First-principles data

Task: estimate the r²SCAN result for neutral antisite C on the Al sublattice (C_Al) in perovskite Ti₃AlC (35 atoms per supercell).
Answer: density of states within about 0.4 eV of the Fermi level 0.599 states/eV per atom

Q: What does PBEsol give for an O atom occupying a Cl lattice site (O_Cl) in ordered CsCl₀.₅Br₀.₅ in P4/mmm (1-in-8 replacement)?
A: The lattice constant a is 5.908 Å, the lattice constant c is 4.171 Å, the mean distance from the doped site to its 8 nearest neighbours is 3.463 Å and the change in volume per atom is 0.676 %.

Task: estimate the PBE result for the Ga2 Li1 Ru1 (110) surface in Fm3̄m (10.7 Å thick film).
Answer: surface energy 0.97 J/m²

Q: What does PBEsol give for ordered Sn₀.₂₅Ge₀.₇₅O₂ in Immm?
A: The formation energy is -1.73 eV per atom.

Task: estimate the PW91 result for the (100) facet of KAuCl₄ (potassium tetrachloroaurate(III)) in I4/mcm (7.1 Å thick film).
Answer: electron affinity 5.39 eV

Q: What does PBE give for a neutral vacancy on the Ca sublattice (V_Ca) in cotunnite-type calcium hydride (in the calcium-rich limit, using a cell of 24 atoms)?
A: The formation energy is 3.60 eV.

Q: What does PBEsol give for neutral C in an interstitial position (Cᵢ) in B2 Co1 Ni1 in Amm2 (24 atoms per supercell)?
A: The density of states within about 0.4 eV of the Fermi level is 0.432 states/eV per atom.

Task: estimate the MACE-MPA-0 (machine-learned potential) result for ScAlO₃ (scandium aluminate) in Cm.
Answer: formation energy -3.31 eV per atom

Task: estimate the PBE result for Ba1 Bi1 Cd2 Sb1 in P3m1 (remark: doubtful).
Answer: density of states within about 0.2 eV of the Fermi level 0.064 states/eV per atom

Task: estimate the PBE result for a Cd atom occupying a Zn lattice site (Cd_Zn) (next to 2 S and 2 Se) in S2 Se1 Zn3 in Imm2 (1-in-15 replacement) (remark: doubtful: it includes the strain energy of another functional's geometry).
Answer: substitution energy 0.40 eV

Task: estimate the PBE result for a sheet of Ga2TeSe.
Answer: formation energy -0.47 eV per atom

Q: What does rVV10 give for a 2D slab of Hf1 Se2 Sn1 Te2 in P2/m (layer number N = 1)?
A: The mean distance to the nearest neighbour is 2.823 Å, the height between the outermost atoms is 3.767 Å, the lattice constant a is 3.837 Å and the lattice constant b is 7.168 Å.

Task: estimate the PBEsol result for As2 Cr1 Mn1 in Pmc2₁ (remark: doubtful).
Answer: density of states within about 0.2 eV of the Fermi level 0.537 states/eV per atom and spin polarisation near the Fermi level -22.23 %

Q: What does LDA give for a neutral vacancy on the Al sublattice (V_Al) in Al1 Ga1 O3 in R32 (40 atoms per supercell)?
A: The net spin moment of the cell is 3 μB and the largest spin moment on one atom is 0.232 μB.

Task: estimate the PBEsol result for an As atom occupying a Se lattice site (As_Se) in ordered SnSe₀.₅Te₀.₅ in R3̄m (1-in-7 replacement).
Answer: lattice constant a 4.312 Å, lattice constant c 21.25 Å, mean distance from the doped site to its 6 nearest neighbours 2.894 Å and change in volume per atom -0.325 %

As measured, CdS (hexagonal, P63mc) has a formation enthalpy of -161.9 kJ/mol.
Q: What does PET-OMAD-S+D3(BJ) (machine-learned potential) give for CdS (cadmium sulphide) in P6₃/mmc?
A: The formation energy is -0.60 eV per atom.

Task: estimate the PBEsol result for the K1 Ni2 Se2 (101) surface in I4/mmm (3.7 Å thick film).
Answer: work function 4.35 eV

When FeTe (P4/nmm) is measured, the work function is 4.43 eV (film, 10 layers, (001) face, UPS).
Task: estimate the PBE+D3(BJ) result for a 2D slab of tetragonal iron(II) telluride in P4/nmm (2L).
Answer: work function 4.33 eV

Q: What does PBE+U+D3(BJ) give for Hf3TiO8 in Immm?
A: The volume is 12.2 Å³ per atom.

Q: What does PBE give for the Co2 Cu1 (100) surface in I4/mmm (3.8 Å thick film)?
A: The work function is 4.26 eV.

Q: What does PBE give for a 2D slab of 1T-hafnium diselenide (2L)?
A: The electron affinity is 5.02 eV.

When MgO (rock salt, Fm-3m) is measured, the band gap is 7.83 eV.
Task: estimate the HSE06@PBE result for wurtzite MgO in P63mc.
Answer: calculated band gap 5.15 eV

Task: estimate the PBEsol result for a Ge atom occupying an Al lattice site (Ge_Al) in ordered Ga₀.₇₅Al₀.₂₅As in Amm2 (25% Ge doping).
Answer: lattice constant a 4.059 Å, lattice constant b 8.046 Å, lattice constant c 11.38 Å, mean distance from the doped site to its 4 nearest neighbours 2.510 Å and change in volume per atom 0.922 %

Q: What does MACE-MPA-0 (machine-learned potential) give for Co2 Fe1 Ni2 in C2/m (remark: without LO-TO splitting)?
A: The highest zone-center phonon frequency is 242 cm⁻¹.